Simulation summary

PBE predicts that the (010) facet of orthorhombic HfTiO4 (hafnium titanate) (space group P21212, no. 18) (film thickness 5.1 Å) has a CBM depth below vacuum of 3.72 eV.

rev-vdW-DF2 predicts that a sheet of WMoS2Se2 (space group Pm) (1 layer) (remark: doubtful) has a CBM depth below vacuum of 4.48 eV.

LDA gives a trigonal SnGeSi4(11-20) slab (space group P3m1, no. 156) (8.1 Å slab, dangling bonds saturated with H) a CBM depth below vacuum of 3.66 eV.

LDA gives the (100) surface of YSc2InN4 (space group I4/mmm) (9.3 Å film) a CBM depth below vacuum of 3.17 eV.

PBE+D3(BJ) predicts that a trigonal In2AlAs3(11-20) slab (space group P3m1, no. 156) (film thickness 6.4 Å) has a CBM depth below vacuum of 4.44 eV.

HSE06@PBE gives a zinc-blende aluminum phosphide(110) slab (film thickness 13.6 Å) a CBM depth below vacuum of 4.38 eV.

WC predicts that the (001) surface of scheelite SrWO4 (space group I41/a) (8.9 Å film) has a CBM depth below vacuum of 2.57 eV.

Experiment gives GaSe (phase not stated) an electron affinity of 3.35 eV. HSE06@PBE gives a 2D sheet of β-gallium selenide (space group P63/mmc, no. 194) (3L) a CBM depth below vacuum of 3.68 eV.

r²SCAN gives a monoclinic AgAlSSe(010) slab (space group Cc, no. 9) (film thickness 8.2 Å) a CBM depth below vacuum of 3.74 eV.

LDA predicts that an orthorhombic GaAlN2(100) slab (space group Pmn21, no. 31) (film thickness 4.7 Å) has a CBM depth below vacuum of 4.12 eV.

PBE predicts that a chalcopyrite copper gallium sulfide(110) slab (space group I-42d, no. 122) (film thickness 3.8 Å) has a CBM depth below vacuum of 3.62 eV.

r²SCAN predicts that a sheet of As2S3 has a CBM depth below vacuum of 3.67 eV.

When SiO2 (phase not stated) is measured, the electron affinity is 0.9 eV. PBEsol predicts that an alpha-quartz silica(10-10) slab (space group P3221, no. 154) (film thickness 11.4 Å) has a CBM depth below vacuum of 4.82 eV.

PBE+D3(BJ) predicts that a 2D sheet of rhombohedral BiSbSeTe2 (space group R3m, no. 160) (2L) (remark: doubtful) has a CBM depth below vacuum of 4.41 eV.

HSE06@PBE predicts that the (0001) surface of ilmenite-type ZnSnO3 (space group R-3) (9.5 Å film) has a CBM depth below vacuum of 4.72 eV.

revTPSS predicts that an orthorhombic CdHgS2(100) slab (space group Pmn21, no. 31) (film thickness 12.7 Å) has a CBM depth below vacuum of 4.48 eV.

HSE06@PBE predicts that a scheelite-type strontium molybdate(001) slab (space group I41/a, no. 88) (film thickness 9.1 Å) has a CBM depth below vacuum of 2.90 eV.

optB86b-vdW predicts that a 2D sheet of rhombohedral BiSbTe3 (space group R3m, no. 160) (2L) (remark: doubtful) has a CBM depth below vacuum of 4.55 eV.

optB88-vdW predicts that an orthorhombic LiC(100) slab (space group Immm, no. 71) (film thickness 7.3 Å) has a CBM depth below vacuum of 2.59 eV.

HSE06@PBE predicts that the (11-20) surface of CaCN2 (space group R-3m) (3.7 Å film) has a CBM depth below vacuum of 1.64 eV.

HSE06@PBE predicts that a monoclinic Al5PAs3Sb(010) slab (space group Cm, no. 8) (film thickness 6.1 Å) has a CBM depth below vacuum of 4.79 eV.

PBE predicts that a trigonal Al3P2As(11-20) slab (space group P3m1, no. 156) (film thickness 5.9 Å) has a CBM depth below vacuum of 5.10 eV.

LDA predicts that the (11-20) surface of ScAlN2 (space group R-3m) (6.0 Å film) has a CBM depth below vacuum of 3.14 eV.

PBEsol predicts that a rock-salt cesium chloride(001) slab (film thickness 3.5 Å) has a CBM depth below vacuum of 1.17 eV.

HSE06 gives the (111) facet of Si (silicon) (15.8 Å slab, dangling bonds saturated with H) a CBM depth below vacuum of 3.56 eV.

r²SCAN predicts that a tetragonal NaGaTe2(101) slab (space group I4/mcm, no. 140) (film thickness 7.8 Å) has a CBM depth below vacuum of 3.81 eV.

r²SCAN gives a 2D sheet of rhombohedral GeCrTe3 (space group R-3, no. 148) (number of layers: 1) a CBM depth below vacuum of 4.51 eV.

PBE+D3(BJ) gives a 2D sheet of trigonal In2SeS (space group P-3m1, no. 164) (2L) a CBM depth below vacuum of 4.54 eV.

Experiment gives the (10-10) surface of ZnO (P63mc) an electron affinity of 4.6 eV ((10-10) face). LDA predicts that the (10-10) facet of ZnO (zinc oxide) (film thickness 14.2 Å) has a CBM depth below vacuum of 5.44 eV.

PBE gives a 2D sheet of As2Se3 (arsenic triselenide) a CBM depth below vacuum of 4.33 eV.

HSE06@PBE predicts that a 2D sheet of monoclinic Ge2SSe (space group P21/m, no. 11) (number of layers: 1) has a CBM depth below vacuum of 3.10 eV.

In the lab, TiO2 (rutile, P42/mnm) shows an electron affinity of 4 eV. AM05 predicts that the (001) facet of orthorhombic TiO2 (titanium dioxide) (space group Pnma, no. 62) (film thickness 13.6 Å) has a CBM depth below vacuum of 3.80 eV.